First-principles data

HSE06 predicts that KLi2AgP2O7 in P21 has a calculated smallest direct gap of 5.13 eV.
HSE06 gives K2SrCu2Ge2Se6 in No. 5 a calculated smallest direct gap of 2.42 eV and a calculated electronic band gap E_g with SOC included of 2.35 eV.
r2SCAN predicts that YNi in Cmcm has a net transport spin polarization along the majority-spin direction of 0.00 %, a lowest intraband plasma frequency over all polarization directions of 3.24 eV, a maximum plasma frequency over all directions of 5.22 eV, a ρ × λ of 12.2 10⁻¹⁶ Ω m², a minimum ρλ over the transport axes of 8.8 10⁻¹⁶ Ω m² and a (ρλ)_max (worst axis) of 21.0 10⁻¹⁶ Ω m².
r2SCAN predicts that Hf5TaC6 in No. 12 has a magnetization M of 0.00 μB/atom.
HSE06, as a correction to r2SCAN+rVV10 predicts that the (010) facet of KCuZrSe3 in No. 63 (against: TiO2) has an IP_HSE06 of 2.45 eV and an electron affinity (EA) from the HSE06 hybrid functional of 1.46 eV.
r2SCAN predicts that Zr8Ni32Si16C in No. 12 (no spin) has a density of 7.19 g/cm3, a cohesive energy of 5.47 eV atom⁻¹ and an electronic DOS g(E_F) of 0.699 per eV per atom.
r2SCAN+rVV10 gives In3SbS2 in Pmn21 a K_0 of 42 GPa.
r2SCAN gives Bi3PtGe2O11 in Pnnn an E_form of -1.35 eV atom⁻¹.
HSE06 gives KCuS in No. 62 a calculated smallest direct gap of 2.98 eV.
r2SCAN+rVV10 predicts that LiSn2O3(OH)3 in No. 1 has an E_form of -1.64 eV atom⁻¹.
r2SCAN gives CoWN2 in P63/mmc a density of 11.65 g/cm3, a signed distance to the hull of all other phases (positive above) of 0 meV atom⁻¹ and a cohesive energy of 5.92 eV atom⁻¹.
r2SCAN gives SrZr2N3 in No. 194 a magnetization M of 0.00 μB/atom.
r2SCAN gives LuNb3O6 in No. 182 a magnetization M of 0.00 μB/atom.
r2SCAN predicts that CaRuSb in No. 129 has a cell volume per atom of 22.9 Å³ per atom.
r2SCAN+rVV10 gives Sr4Bi2O in I4mm a shear modulus G of 27 GPa and a Young modulus of 65 GPa.
r2SCAN+rVV10 predicts that InTe in R3m has an E_form of -0.44 eV atom⁻¹. As measured, InTe (I4/mcm) has a formation enthalpy of -71.2 kJ/mol, or -0.369 eV/atom (298.15 K, direct synthesis in a calorimetric bomb).
r2SCAN gives the (101) surface of V3Co2B4 in Immm a vacuum work function of 4.80 eV.
HSE06 predicts that Ca6Ag2SnTe3 in No. 12 has a calculated smallest direct gap of 0.48 eV and a calculated electronic band gap E_g with SOC included of 0.20 eV.
r2SCAN gives Na2O2 in P-62m a cell volume per atom of 12.1 Å³ per atom. In experiments on Na2O2 (P-62m), the volume is 12.40 Å³/atom (diffraction).
r2SCAN predicts that La4Ru11Rh4GeAs48 in R-3 has a density of 7.56 g/cm3, a signed distance to the hull of all other phases (positive above) of 37 meV atom⁻¹, a cohesive energy of 4.20 eV atom⁻¹ and an electronic DOS g(E_F) of 0.06 per eV per atom.
r2SCAN+rVV10, against HSE06's band edges gives a vacant lithium site (Va_{Li}) in Li3InSe2Cl2 in No. 115 an acceptor ionization energy of 1.01 eV and a depth ΔE of the deepest defect level from the closer of E_c and E_v of 1.01 eV.
PBEsol gives Sr15AcCr15AtO64 in P1 a cell volume per atom of 13.8 Å³ per atom.
r2SCAN predicts that TiO2 (titanium dioxide) in No. 12 (remark: no self-trapped carrier was found) has an electron self-trapping energy of 0.00 eV.
DD-r2SCANH predicts that CaBeAlPN4 in P31 has a difference between the lowest direct and fundamental band gaps (E_dir − E_g) in DD-r2SCANH of 0.19 eV.
r2SCAN predicts that Ta2CS in No. 156 has a calculated E_gap of 0.00 eV.
r2SCAN gives Pd11Ag24As in No. 8 an E_form of -0.07 eV atom⁻¹.
r2SCAN gives Ba3Lu4O9 in No. 146 a calculated smallest direct gap of 3.95 eV. Experiment gives Ba3Lu4O9 (R3) a band gap of 5.64 eV (powder, diffuse reflectance).
r2SCAN predicts that the (311) facet of LaAcCoAlO6 in No. 216 (no spin) has an E_surf of 1.90 J/m².
optB86b-vdW predicts that the (001) facet of BeBi in No. 51 has an E_surf of 0.28 J/m².
r2SCAN gives a neutral vacant germanium site (Va_{Ge}) in Ti3Ge2N2 in No. 194 a change in total supercell magnetisation on introducing a vacancy of 0.00 μB.
r2SCAN predicts that Fe3Co14Ni6B6 in No. 166 has a cell volume per atom of 9.7 Å³ per atom.
HSE06 predicts that SrLa12Sn2TcO24 in No. 146 has a calculated E_gap of 2.75 eV.